Compound & Space group & System & measured & Theory & Remark & Computed band gap Eg [eV] \\
\hline
Hf3GeO8 & Cmmm & at 6 GPa & - & HSE06@PBE & - & 3.0 \\
Pb2CaSrS6 & No. 121 & - & - & DFT-PBEsol & - & 0.0 \\
LiSbS2 & No. 15 & - & - & DFT (r2SCAN) & doubtful & 0.3 \\
MoW2S6 & - & sheet, +1.6% in-plane uniaxial strain perpendicular to the shortest lattice vector & - & DFT-PBEsol & - & 1.8 \\
GeSiO4 & Pmn21 & - & - & PBE+D3 & - & 2.8 \\
AgInF2Cl2 & No. 99 & 2 GPa & - & PBE+D3(BJ) & - & 0.0 \\
InGaN2 & P-4m2 & - & In0.5Ga0.5N (alloy, wurtzite, P63mc): band gap 1.75 eV (film, 295 K, optical absorption) & PBE0 & - & 2.2 \\
BiNbLi2O6 & No. 148 & - & - & HSE06@PBE & - & 3.0 \\
K3Cl2Br & No. 164 & +2% equibiaxial strain in (0001), other strain components zero & - & PBE0 & - & 6.4 \\
TiZrGe2 & No. 59 & - & - & SCAN & - & 0.0 \\
Fe2IrNi & P4/mmm & - & - & DFT-PBEsol & - & 0.0 \\
B1 magnesia & - & - & band gap 7.8 eV (rock-salt, approximate) & GW (G₀W₀@PBE) & - & 6.9 \\
Cs3Sr & Pm-3m & - & - & DFT-PBEsol & - & 0.0 \\
B2NP & No. 160 & - & - & DFT-PBE & - & 0.5 \\
Rh2PtRu3 & No. 156 & - & - & DFT-PBE & - & 0.0 \\
quartz (silicon dioxide) & No. 154 & +0.8% equibiaxial strain in (0001) & unstrained SiO2 (α-quartz, P3121): band gap 8.9 eV & PBE0@PBE & - & 8.2 \\
SnGeS2 & No. 31 & - & - & r2SCAN+rVV10 & - & 0.9 \\
tetragonal yttrium oxychloride & No. 129 & using the PrOCl cell parameters & - & DFT-PBEsol & - & 4.9 \\
ferroselite (iron diselenide) & - & - & band gap 1.0 eV (orthorhombic) & HSE03 & - & 1.4 \\
PdSrO2 & No. 123 & -1% equibiaxial strain in (100) & - & DFT-PBEsol & - & 0.0 \\
Mg2GeSiO6 & No. 9 & +3.6% [010] uniaxial strain, lateral dimensions fixed & - & HSE06@PBE & - & 5.4 \\
zincblende tin carbide & No. 216 & - & - & revPBE & - & 0.8 \\
MoSeTe & - & sheet & - & DFT (r2SCAN) & - & 1.3 \\
zinc(II) sulfide (ZnS) & No. 186 & -0.75% strain applied along the [0001] axis & unstrained ZnS (β, F-43m): band gap 3.6 eV (0 K) & DFT-PBE & - & 2.5 \\
ZnAl2PbO6 & P-6m2 & - & - & HSE03 & - & 0.0 \\
RbCuInN2 & P-4m2 & - & - & DFT (LDA) & - & 0.0 \\
lutetium oxychloride (LuOCl) & No. 129 & - & - & hybrid DFT (HSE06) & - & 6.0 \\
TiZr2HfO8 & No. 35 & +0.8% equibiaxial strain in (001) & - & DFT-PBEsol & - & 2.5 \\
HfS2 & P63mc & - & HfS2 (P-3m1): band gap 1.96 eV (n-type) & PBE0@PBE & - & 2.5 \\
SnPbPAs & No. 160 & - & - & DFT (r2SCAN) & - & 0.3 \\
dicopper oxide (Cu2O) & No. 224 & -1.2% equibiaxial strain in (110) & unstrained Cu2O (Pn-3m): band gap 2.2 eV (direct) & GW (G₀W₀@LDA) & - & 1.4 \\
GeSi2N4 & No. 6 & +0.75% equibiaxial strain in (100) & - & HSE06@PBE & - & 4.8 \\